compound & symmetry & system & method & remark & result & experiment \\
\hline
MgCo2In & P4/mmm & - & GGA-PBEsol & - & DOS near EF (about ±0.2 eV) 0.971 states/eV per atom; mean magnitude of the group velocity on the Fermi surface 2.481 10⁵ m/s; GH 76.32 GPa; VRH Young's modulus 192.5 GPa; C11 250.7 GPa; C12 46.48 GPa & - \\
Y2NiO4 & I4/mmm & - & PBEsol+DMFT & - & largest paramagnetic-state d-shell local moment at long times 1.797 μB; maximum short-time (τ = 0) d-shell moment 1.860 μB & - \\
Mg2Pb3S3Se2 & Imm2 & - & MACE-MPA-0 (machine-learned potential) & without LO-TO splitting & top zone-centre optical mode 267 cm^-1 & - \\
Fe3Sn & P63/mmc & spins parallel & PBEsol+SOC & - & magnetic moment 1.6 Bohr magnetons per atom & Fe3Sn (P63/mmc): saturation moment per atom 1.7 μB (single crystal, 2 K, SQUID magnetometry) \\
rhombohedral AgBiSe2 & - & at 3 GPa & r²SCAN & - & cell volume per atom 24 A^3/atom & AgBiSe2 (R-3m) at ambient pressure: volume 24.77 Å³/atom (diffraction) \\
ZnVO3 & R-3 & - & N12 & - & DOS near EF (about ±0.4 eV) 0.526 states/eV per atom; DOS spin polarization near EF 80.23 %; largest single-site spin moment (m_max) 1.384 μB & - \\
Zr3O5 & C2/c & - & r²SCAN & - & heat of formation -3.4 eV per atom & - \\
InScN2 & Pmc21 & - & PBE0 & - & calculated lowest direct bandgap 3.913 eV & - \\
C20H16Br2 & P-1 & - & rVV10 & - & cell volume per atom 10 A^3/atom & volume 10.60 Å³/atom (133 K, diffraction) \\
As4Se5 & P21/m & - & rev-vdW-DF2 & - & cell volume per atom 27 A^3/atom & - \\
HfNb5MoN7 & I4mm & - & MACE-MPA-0 (machine-learned potential) & - & cell volume per atom 11 A^3/atom & - \\
Cu2ZnSiS3Te & Cm & Cm order with 50% unlike pairs & HSE & - & calculated band gap 1.9 eV & - \\